Calculated properties

HISS gives B4 Ni3 Rh3 Sc2 (Cmmm) a K$_{0}$ of 239 GPa.
DFT (PBEsol) predicts that Ga1 In2 N4 Y1 (Pmm2) has a K$_{0}$ of 135 GPa.
PET-OMat-S (machine-learned potential) gives La3Ni2Au2 (C2/m) a K$_{0}$ of 66 GPa.
BEEF-vdW predicts that In2 Ni1 Pd1 (Fm$\bar{3}$m) has a K$_{0}$ of 102 GPa.
PET-MAD-S 1.6+D3(BJ) (machine-learned potential) predicts that Cd2 Hg1 Mg1 Se4 (P3m1) has a K$_{0}$ of 50 GPa.
PET-OMat-S (machine-learned potential) predicts that H2 Hf1 Se1 (I4mm) has a K$_{0}$ of 86 GPa.
MACE-MPA-0 (machine-learned potential) predicts that Au2 Ir1 Zn3 (P4/mmm) has a K$_{0}$ of 137 GPa.
DFT (PBEsol) predicts that C4 Hf1 Nb1 Ta2 (Pmm2) has a K$_{0}$ of 314 GPa.
hybrid DFT (HSE06) gives C2 Nb1 V2 (R$\bar{3}$m) a K$_{0}$ of 265 GPa.
PET-OMat-S (machine-learned potential) gives Ba1 Ca1 Fe1 O5 Sr1 (Imm2) a K$_{0}$ of 96 GPa.
optPBE-vdW predicts that B2 N1 Rh2 Sr1 (I4/mmm) has a K$_{0}$ of 169 GPa.
MACE-MPA-0 (machine-learned potential) gives Ag1 Au2 Ga2 Lu1 (P$\bar{3}$m1) a K$_{0}$ of 86 GPa.
DFT (PBEsol) predicts that Au8 Mo1 (I4/mmm) has a K$_{0}$ of 174 GPa.
SevenNet-l3i5 (machine-learned potential) gives Ag1 Ca1 Pd2 Zn2 (P$\bar{3}$m1) a K$_{0}$ of 70 GPa.
SevenNet-l3i5 (machine-learned potential) predicts that Cd1 Co2 Mg1 O4 (R3m) (remark: not the ground state) has a K$_{0}$ of 114 GPa.
PET-OMat-S (machine-learned potential) predicts that Ca2 O2 Se1 Te1 Zn2 (P3m1) has a K$_{0}$ of 54 GPa.
PET-MAD-S 1.6 (machine-learned potential) gives Cd2 Mg2 S3 Se1 (P1) a K$_{0}$ of 54 GPa.
DFT (PBEsol) gives Ag4 Ge2 S1 Te5 (Cm) a K$_{0}$ of 49 GPa.
HISS predicts that Ag2 Mg1 Sn1 (P4/mmm) has a K$_{0}$ of 71 GPa.
DFT (PBEsol) gives AlB2-type MgB2 (P6/mmm) a K$_{0}$ of 151 GPa. Experiment gives it a bulk modulus of 151 GPa (X-ray powder diffraction in diamond anvil cell).
MACE-MPA-0 (machine-learned potential) predicts that Ag10 Pd1 Pt1 (C2/m) has a K$_{0}$ of 96 GPa.
DFT (PBEsol) gives Ag1 Cu4 In1 (Cmmm) a K$_{0}$ of 134 GPa.
DFT (PBEsol) gives Bi2 O1 Se2 (Cmc2$_{1}$) a K$_{0}$ of 46 GPa.
PET-MAD-S 1.6 (machine-learned potential) predicts that Ca2 Cu1 Zn3 (R$\bar{3}$m) has a K$_{0}$ of 55 GPa.